WC run on rhombohedral Co3PdSi4 (space group R3), (10-10)-plane biaxial strain: -1% finished: average volume per atom = 11 Å^3/atom
r2SCAN run on C40 CrSi2 (space group P6222), at 3 GPa finished: lowest Γ-point phonon frequency excluding acoustic modes (imaginary reported as negative) = 212.1 cm-1
MS2 run on Si2Bi2O (space group I4/mmm), at 1 GPa finished: DOS within ~0.2 eV of EF = 0.354 states/eV per atom
SevenNet-l3i5+D3(BJ) (machine-learned potential) run on SrPbTi2O6 (space group P4mm) (remark: doubtful: the cell is unstable against strain in DFT) finished: arithmetic mean of the Voigt and Reuss shear moduli = 50.23 GPa, Young's modulus (Voigt–Reuss–Hill average) = 132.6 GPa, single-crystal elastic constant C11 = 286.0 GPa, single-crystal elastic constant C12 = 96.69 GPa, single-crystal elastic constant C13 = 79.46 GPa, single-crystal elastic constant C33 = 123.5 GPa
MACE-MPA-0 (machine-learned potential) run on tetragonal Fe3PtPd (space group P4mm) finished: E_form = -0.1 eV per atom
PBE run on hexagonal ZrW4C5 (space group P-6m2) (remark: doubtful: it includes the strain energy of another functional's geometry) finished: E_form = -0.2 eV per atom
MACE-MPA-0 (machine-learned potential) run on trigonal Pb2Ge5Si5 (space group P3m1), (0001)-plane biaxial strain: -1.6% finished: average volume per atom = 24 Å^3/atom
optB88-vdW run on orthorhombic Ta2O5 (space group Pmmn) finished: energy relative to the Pmm2 phase = -14.10 meV per atom
r2SCAN run on WPtS4, sheet (remark: doubtful) finished: workfunction = 4.8 eV
SevenNet-l3i5 (machine-learned potential) run on trigonal Ti2NbCAs2 (space group P3m1) finished: E_form = -0.8 eV per atom
MACE-MPA-0 (machine-learned potential) run on tetragonal SrSc2TiO6 (space group P4/mmm) finished: average volume per atom = 13 Å^3/atom
CHGNet 0.3.0 (machine-learned potential) run on orthorhombic TiSi2O6 (space group C222), (001)-plane biaxial strain: -1% finished: average volume per atom = 16 Å^3/atom
GLLB-SC run on orthorhombic LiC (space group Immm), (010)-plane biaxial strain: +1% finished: calculated VBM–CBM gap = 5.8 eV
PBE run on tetragonal Ni2Si (space group I4/mmm), in the unit cell of Pt2Si (remark: without LO-TO splitting) finished: ω_max(Γ) = 240 cm-1
r2SCAN run on monoclinic TiPt3Si4 (space group Pm), (001)-plane biaxial strain: -2.25%, cell clamped out of plane (remark: doubtful) finished: strain energy Es = 19.97 meV per atom
PBE run on rhombohedral AgLi6BiO6 (space group R-3m) (remark: doubtful) finished: average electronic part of the relative permittivity = 5.420, n∞ (orientational average) = 2.328
LDA run on Bi2OSBr2 (space group P-4m2) finished: conduction-band effective mass = 0.22 m0
HSE06 run on orthorhombic SnSi2 (space group Imm2) finished: calculated min. direct gap = 1.266 eV
PBEsol run on hexagonal Os (space group P63/mmc), (0001)-plane biaxial strain: +2.25%, cell clamped out of plane finished: average nearest-neighbor distance = 2.691 Å, shortest Os–X distance (X in the first shell) = 2.691 Å, longest Os–X distance (X = first-shell neighbor) = 2.791 Å
HSE06@PBE run on orthorhombic In2ClI (space group Amm2), under uniaxial strain of +1.5% in the [010] direction, other dimensions fixed finished: calculated min. direct gap = 1.706 eV
PBEsol run on MnFe2Ni9 (space group P-3m1), -3% biaxial strain in the (0001) plane finished: net magnetic moment μ = 1.2 Bohr magnetons per atom
PBEsol run on Zn2Ga3AlO8 (space group R-3m) finished: unit-cell parameter a = 5.877 Å, lattice parameter c = 14.28 Å, density = 5.770 g/cm³, average nearest-neighbor distance = 1.952 Å, shortest O–X distance (X in the first shell) = 1.933 Å, longest O–X distance (X = first-shell neighbor) = 1.998 Å
r2SCAN run on AlPO4 (space group I-4), +2% biaxial strain in the (001) plane finished: out-of-plane strain ε⊥ for the (001) orientation = -0.844 %
PBEsol run on MgZn2S2Se (space group Imm2), on the lattice of CdZn2S2Se finished: average nearest-neighbor distance = 2.396 Å, ⟨dNN⟩ (Mg site, 4-fold coordination) = 2.511 Å
r2SCAN+rVV10 run on cubic CoPt (space group Pm-3m) finished: net magnetic moment μ = 1.2 Bohr magnetons per atom; vs expt.: CoPt (L1_0, P4/mmm): saturation moment per atom = 0.95 μB (sample only partially ordered, neutron diffraction)
PBEsol run on monoclinic Ag3Cu3Sn2 (space group Pm), (001)-plane biaxial strain: -0.75% finished: average volume per atom = 16 Å^3/atom
PBE run on zinc-blende AlSb, (110)-plane biaxial strain: +1.5% finished: calculated VBM–CBM gap = 1.0 eV; vs expt.: unstrained AlSb (F-43m): band gap = 1.6 eV
PBEsol run on IrCoNi2Si4 (space group Pm), -1.2% biaxial strain in the (001) plane finished: longest Co–X distance (X = first-shell neighbor) = 2.794 Å, out-of-plane strain ε⊥ for the (001) orientation = 1.222 %
PBE run on trigonal YNdO3 (space group P3m1), at 2 GPa (remark: doubtful: the run may have ended in a false, metastable or unconverged electronic or spin state) finished: maximum local spin moment = 2.796 μ_B
WC run on BaPbTi2O6 (space group P4/mmm) finished: average volume per atom = 12 Å^3/atom
PBEsol+D3(BJ) run on orthorhombic GaBAsSb (space group Pmm2) (remark: doubtful) finished: DOS within ~0.2 eV of EF = 0.059 states/eV per atom
PBE run on tetragonal TiTaRu2 (space group P4/mmm) finished: lowest Γ-point phonon frequency excluding acoustic modes (imaginary reported as negative) = 122.5 cm-1